Calculations on Ti3Sn4Ge2F24 in P2_1/c with rev-vdW-DF2 yield an E_f of -2.86 eV per atom.

Calculations on KPd2Se3 in R-3m with an independent-particle absorption spectrum (r2SCAN, shifted to HSE06's gap) yield an absorption onset (α = 1 μm⁻¹) of 1.16 eV, an IPA optical dielectric constant of 11.12, a polarization-dependent absorption edge shift of 0.09 eV and a calculated energy of the absorption threshold above the fundamental gap of 0.03 eV.

With r2SCAN+rVV10, we obtain for NiTi2Te4 in C2/m an atomic volume of 22.8 Å3/atom.

Calculations on Te4S in P3221 with r²SCAN yield a crystallographic density Dx of 5.27 g cm⁻³, an energy relative to competing phases of 23 meV/atom and a cohesive energy of the solid of 2.38 eV per atom.

Calculations on Na2Be(CO3)2 in C2 with r²SCAN yield an atomic volume of 11.5 Å3/atom.

With r²SCAN, we obtain for AgAlO2 in Pna21 a maximum phonon frequency ω_max at the Gamma point (no NAC) of 870 cm⁻¹, a strongest IR peak wavenumber of 847 cm⁻¹, a relative contribution of the strongest band to the total infrared intensity of 16 %, a maximum IR mode intensity of 360 km/mol per formula unit and a summed intensity of all IR-active modes per unit volume of 44.89 km/mol per Å³. In the lab, AgAlO2 (3-layer polytype, R-3m) shows a highest zone-centre phonon of 711 cm⁻¹ (powder, Raman).

With HSE, we obtain for ZnIn2S4 in P6_3mc a calculated minimum direct band gap of 1.08 eV. In experiments on it, the band gap is 2.5 eV (hexagonal, powder, 300 K, UV-Vis diffuse reflectance).

With r²SCAN, we obtain for MgPdZn in Pnma an α_sol (flat surface) of 25 %, a localized surface plasmon resonance quality factor −ε1/ε2 at 633 nm of 1.23, a reflectance R at λ = 633 nm of 71 % and a T_vis (daylight, 10 nm thick film) of 35 %.

Calculations on CaIn7Ga in Fmm2 with r²SCAN yield an E_f of -0.15 eV per atom.

Calculations on Li5VSi2O9 in P1 with r²SCAN yield a magnetization M of 0.00 μB per atom.

Calculations on Zr3Ti2Sb3Se in P6_3/mcm with r²SCAN yield an atomic volume of 20.4 Å3/atom.

With r2SCAN+rVV10, we obtain for Ba2TiSiO6 in Cm an atomic volume of 16.7 Å3/atom.

Calculations on ScZrTe4I in Pmm2 with r2SCAN+rVV10 yield an E_f of -1.03 eV per atom.

With r2SCAN, of the electrons alone, at long wavelengths, we obtain for InGaTe5 in I-4 a birefringence magnitude of 0.620 and a RI of 3.570.

With r²SCAN, we obtain for NaN3 in Cm a volumetric elastic modulus of 25 GPa, an elastic shear modulus of 10 GPa and a modulus of elasticity of 25 GPa. As measured, NaN3 (C2/m) has a bulk modulus of 17.56 GPa (equation of state).

With HSE, we obtain for Cs2TlIrBr6 in P-3m1 a calculated minimum direct band gap of 2.95 eV and a calculated electronic band gap Eg with SOC included of 2.74 eV.

With r²SCAN, we obtain for BaPdIn in P2_13 an atomic volume of 31.4 Å3/atom.

With r2SCAN+rVV10, we obtain for Sr2CaCu2 in R-3m an atomic volume of 33.6 Å3/atom.

With r2SCAN+rVV10, we obtain for SrZnAsF in P4/nmm a crystallographic density Dx of 5.44 g cm⁻³, an energy relative to competing phases of -25 meV/atom and a cohesive energy of the solid of 4.03 eV per atom.

Calculations on vacancy-ordered double perovskite Rb2SnBr6 in Fm-3m with r2SCAN+rVV10 yield a magnetization M of 0.00 μB per atom.

Calculations on Zr5HgBi3 in P63/mcm with r²SCAN yield a crystallographic density Dx of 10.32 g cm⁻³, an energy relative to competing phases of -55 meV/atom, a cohesive energy of the solid of 4.45 eV per atom and a DOS at EF of 0.43 per eV per atom.

With GGA-PBEsol, we obtain for Hf3MoTc2Ge3 in Amm2 an atomic volume of 16.3 Å3/atom.

With r²SCAN, we obtain for Rb2HgSnSe4 in I-42m a crystallographic density Dx of 5.37 g cm⁻³, an energy relative to competing phases of -9 meV/atom and a cohesive energy of the solid of 2.79 eV per atom.

Calculations on ScRhH4 in Cmcm with r²SCAN yield an E_f of -0.47 eV per atom.